We ran HSE06 on AgInTeS [I2<sub>1</sub>2<sub>1</sub>2<sub>1</sub>] and found that its lattice thermal conductivity along a at 300 K by the Boltzmann equation in HSE06 is 0.87 W/(m K), its lattice thermal conductivity along b at 300 K by the Boltzmann equation in HSE06 is 0.94 W/(m K), its lattice thermal conductivity along c at 300 K by the Boltzmann equation in HSE06 is 0.93 W/(m K), its free path beyond which half of the heat is carried at 300 K by the Boltzmann equation in HSE06 is 41.8 nm, its mean lattice thermal conductivity with one isotope of each element at 300 K by the Boltzmann equation in HSE06 is 0.91 W/(m K) and its share of the heat-carrying phonons' scattering that is by four-phonon collisions at 300 K by the Boltzmann equation in HSE06 is 26.6 %. When the sodium zirconium selenide Na<sub>2</sub>ZrSe<sub>3</sub> [C2/m] is calculated with HSE06, the lattice thermal conductivity along a at 300 K by the Boltzmann equation in HSE06 is 1.58 W/(m K), the lattice thermal conductivity along b at 300 K by the Boltzmann equation in HSE06 is 1.31 W/(m K), the lattice thermal conductivity along c at 300 K by the Boltzmann equation in HSE06 is 0.94 W/(m K), the free path beyond which half of the heat is carried at 300 K by the Boltzmann equation in HSE06 is 13.4 nm, the mean lattice thermal conductivity with one isotope of each element at 300 K by the Boltzmann equation in HSE06 is 1.26 W/(m K) and the share of the heat-carrying phonons' scattering that is by four-phonon collisions at 300 K by the Boltzmann equation in HSE06 is 11.4 %. When the calcium copper oxide CaCu<sub>2</sub>O<sub>2</sub> [P4<sub>1</sub>2<sub>1</sub>2] is calculated with HSE06, the lattice thermal conductivity along a at 300 K by the Boltzmann equation in HSE06 is 4.19 W/(m K), the lattice thermal conductivity along b at 300 K by the Boltzmann equation in HSE06 is 4.19 W/(m K), the lattice thermal conductivity along c at 300 K by the Boltzmann equation in HSE06 is 4.97 W/(m K), the free path beyond which half of the heat is carried at 300 K by the Boltzmann equation in HSE06 is 18.7 nm, the mean lattice thermal conductivity with one isotope of each element at 300 K by the Boltzmann equation in HSE06 is 4.52 W/(m K) and the share of the heat-carrying phonons' scattering that is by four-phonon collisions at 300 K by the Boltzmann equation in HSE06 is 12.0 %. In the lab, ZnS (F-43m) shows a thermal conductivity of 27 W/(m K) (m-ZnS grade) and a thermal conductivity of 0.27 W/(cm K), or 27 W/(m K) (cubic, 300 K). When zinc-blende ZnS [F-43m] is calculated with HSE06, the lattice thermal conductivity along a at 300 K by the Boltzmann equation in HSE06 is 35.46 W/(m K), the lattice thermal conductivity along b at 300 K by the Boltzmann equation in HSE06 is 35.46 W/(m K), the lattice thermal conductivity along c at 300 K by the Boltzmann equation in HSE06 is 35.46 W/(m K), the free path beyond which half of the heat is carried at 300 K by the Boltzmann equation in HSE06 is 305.5 nm, the mean lattice thermal conductivity with one isotope of each element at 300 K by the Boltzmann equation in HSE06 is 39.56 W/(m K) and the share of the heat-carrying phonons' scattering that is by four-phonon collisions at 300 K by the Boltzmann equation in HSE06 is 17.5 %. When spinel iron(II) orthogermanate is calculated with HSE06 (remark: without scattering by spins, k-mesh untested), the lattice thermal conductivity along a at 300 K by the Boltzmann equation in HSE06 is 11.89 W/(m K), the lattice thermal conductivity along b at 300 K by the Boltzmann equation in HSE06 is 11.89 W/(m K), the lattice thermal conductivity along c at 300 K by the Boltzmann equation in HSE06 is 10.77 W/(m K), the mean lattice thermal conductivity with one isotope of each element at 300 K by the Boltzmann equation in HSE06 is 11.61 W/(m K) and the lattice thermal conductivity in its best direction at 300 K by the Boltzmann equation in HSE06 is 11.89 W/(m K). We ran HSE06 on ScCrTeO<sub>6</sub> [P-31c] (remark: without scattering by spins) and found that its lattice thermal conductivity along a at 300 K by the Boltzmann equation in HSE06 is 15.17 W/(m K), its lattice thermal conductivity along b at 300 K by the Boltzmann equation in HSE06 is 15.17 W/(m K), its lattice thermal conductivity along c at 300 K by the Boltzmann equation in HSE06 is 10.52 W/(m K), its mean lattice thermal conductivity with one isotope of each element at 300 K by the Boltzmann equation in HSE06 is 13.85 W/(m K) and its lattice thermal conductivity in its best direction at 300 K by the Boltzmann equation in HSE06 is 15.17 W/(m K). We ran HSE06 on intermetallic La<sub>3</sub>Au<sub>3</sub>Bi<sub>4</sub> [I-43d] and found that its lattice thermal conductivity along a at 300 K by the Boltzmann equation in HSE06 is 1.57 W/(m K), its lattice thermal conductivity along b at 300 K by the Boltzmann equation in HSE06 is 1.57 W/(m K), its lattice thermal conductivity along c at 300 K by the Boltzmann equation in HSE06 is 1.57 W/(m K), its free path beyond which half of the heat is carried at 300 K by the Boltzmann equation in HSE06 is 58.0 nm, its mean lattice thermal conductivity with one isotope of each element at 300 K by the Boltzmann equation in HSE06 is 1.57 W/(m K) and its share of the heat-carrying phonons' scattering that is by four-phonon collisions at 300 K by the Boltzmann equation in HSE06 is 4.2 %. When ordered CdSe<sub>0.25</sub>S<sub>0.75</sub> [Pmn2<sub>1</sub>] is calculated with HSE06, the lattice thermal conductivity along a at 300 K by the Boltzmann equation in HSE06 is 9.96 W/(m K), the lattice thermal conductivity along b at 300 K by the Boltzmann equation in HSE06 is 10.36 W/(m K), the lattice thermal conductivity along c at 300 K by the Boltzmann equation in HSE06 is 11.43 W/(m K), the free path beyond which half of the heat is carried at 300 K by the Boltzmann equation in HSE06 is 325.0 nm, the mean lattice thermal conductivity with one isotope of each element at 300 K by the Boltzmann equation in HSE06 is 10.82 W/(m K) and the share of the heat-carrying phonons' scattering that is by four-phonon collisions at 300 K by the Boltzmann equation in HSE06 is 26.7 %. We ran HSE06 on the copper tantalum oxide Cu<sub>3</sub>Ta<sub>2</sub>O<sub>8</sub> [P-1] (remark: without scattering by spins) and found that its lattice thermal conductivity along a at 300 K by the Boltzmann equation in HSE06 is 8.35 W/(m K), its lattice thermal conductivity along b at 300 K by the Boltzmann equation in HSE06 is 8.05 W/(m K), its lattice thermal conductivity along c at 300 K by the Boltzmann equation in HSE06 is 5.03 W/(m K), its mean lattice thermal conductivity with one isotope of each element at 300 K by the Boltzmann equation in HSE06 is 6.92 W/(m K) and its lattice thermal conductivity in its best direction at 300 K by the Boltzmann equation in HSE06 is 9.08 W/(m K). We ran HSE06 on the gallium vanadium oxide Ga<sub>2</sub>VO<sub>4</sub> [Imma] (remark: without scattering by spins) and found that its lattice thermal conductivity along a at 300 K by the Boltzmann equation in HSE06 is 24.74 W/(m K), its lattice thermal conductivity along b at 300 K by the Boltzmann equation in HSE06 is 24.82 W/(m K), its lattice thermal conductivity along c at 300 K by the Boltzmann equation in HSE06 is 26.23 W/(m K), its mean lattice thermal conductivity with one isotope of each element at 300 K by the Boltzmann equation in HSE06 is 25.47 W/(m K) and its lattice thermal conductivity in its best direction at 300 K by the Boltzmann equation in HSE06 is 26.23 W/(m K). We ran HSE06 on CuGaSeS [I212121] and found that its lattice thermal conductivity along a at 300 K by the Boltzmann equation in HSE06 is 6.30 W/(m K), its lattice thermal conductivity along b at 300 K by the Boltzmann equation in HSE06 is 6.61 W/(m K), its lattice thermal conductivity along c at 300 K by the Boltzmann equation in HSE06 is 6.71 W/(m K), its free path beyond which half of the heat is carried at 300 K by the Boltzmann equation in HSE06 is 149.4 nm, its mean lattice thermal conductivity with one isotope of each element at 300 K by the Boltzmann equation in HSE06 is 6.59 W/(m K) and its share of the heat-carrying phonons' scattering that is by four-phonon collisions at 300 K by the Boltzmann equation in HSE06 is 13.0 %. When ordered Ga<sub>1.5</sub>Al<sub>0.5</sub>O<sub>3</sub> [R-3] is calculated with HSE06, the lattice thermal conductivity along a at 300 K by the Boltzmann equation in HSE06 is 11.06 W/(m K), the lattice thermal conductivity along b at 300 K by the Boltzmann equation in HSE06 is 11.06 W/(m K), the lattice thermal conductivity along c at 300 K by the Boltzmann equation in HSE06 is 14.15 W/(m K), the free path beyond which half of the heat is carried at 300 K by the Boltzmann equation in HSE06 is 80.9 nm, the mean lattice thermal conductivity with one isotope of each element at 300 K by the Boltzmann equation in HSE06 is 12.16 W/(m K) and the share of the heat-carrying phonons' scattering that is by four-phonon collisions at 300 K by the Boltzmann equation in HSE06 is 4.7 %. We ran HSE06 on CoSn(BO<sub>3</sub>)<sub>2</sub> [R-3] (remark: without scattering by spins) and found that its lattice thermal conductivity along a at 300 K by the Boltzmann equation in HSE06 is 14.79 W/(m K), its lattice thermal conductivity along b at 300 K by the Boltzmann equation in HSE06 is 14.79 W/(m K), its lattice thermal conductivity along c at 300 K by the Boltzmann equation in HSE06 is 10.84 W/(m K), its mean lattice thermal conductivity with one isotope of each element at 300 K by the Boltzmann equation in HSE06 is 13.89 W/(m K) and its lattice thermal conductivity in its best direction at 300 K by the Boltzmann equation in HSE06 is 14.79 W/(m K). We ran HSE06 on the zinc gallium aluminum oxide ZnGaAlO<sub>4</sub> [Imma] and found that its lattice thermal conductivity along a at 300 K by the Boltzmann equation in HSE06 is 23.67 W/(m K), its lattice thermal conductivity along b at 300 K by the Boltzmann equation in HSE06 is 24.40 W/(m K), its lattice thermal conductivity along c at 300 K by the Boltzmann equation in HSE06 is 23.00 W/(m K), its free path beyond which half of the heat is carried at 300 K by the Boltzmann equation in HSE06 is 129.5 nm, its mean lattice thermal conductivity with one isotope of each element at 300 K by the Boltzmann equation in HSE06 is 24.15 W/(m K) and its share of the heat-carrying phonons' scattering that is by four-phonon collisions at 300 K by the Boltzmann equation in HSE06 is 2.6 %. As measured, ZnP2 (P41212) has a thermal conductivity of 14 W/(m K) (single crystal, 300 K). We ran HSE06 on monoclinic zinc diphosphide and found that its lattice thermal conductivity along a at 300 K by the Boltzmann equation in HSE06 is 17.24 W/(m K), its lattice thermal conductivity along b at 300 K by the Boltzmann equation in HSE06 is 16.98 W/(m K), its lattice thermal conductivity along c at 300 K by the Boltzmann equation in HSE06 is 19.65 W/(m K), its free path beyond which half of the heat is carried at 300 K by the Boltzmann equation in HSE06 is 338.1 nm, its mean lattice thermal conductivity with one isotope of each element at 300 K by the Boltzmann equation in HSE06 is 18.41 W/(m K) and its share of the heat-carrying phonons' scattering that is by four-phonon collisions at 300 K by the Boltzmann equation in HSE06 is 5.3 %. We ran HSE06 on the barium tin oxide Ba<sub>4</sub>SnO<sub>6</sub> [R-3c] and found that its lattice thermal conductivity along a at 300 K by the Boltzmann equation in HSE06 is 1.92 W/(m K), its lattice thermal conductivity along b at 300 K by the Boltzmann equation in HSE06 is 1.92 W/(m K), its lattice thermal conductivity along c at 300 K by the Boltzmann equation in HSE06 is 2.88 W/(m K), its free path beyond which half of the heat is carried at 300 K by the Boltzmann equation in HSE06 is 13.9 nm, its mean lattice thermal conductivity with one isotope of each element at 300 K by the Boltzmann equation in HSE06 is 2.25 W/(m K) and its share of the heat-carrying phonons' scattering that is by four-phonon collisions at 300 K by the Boltzmann equation in HSE06 is 8.8 %.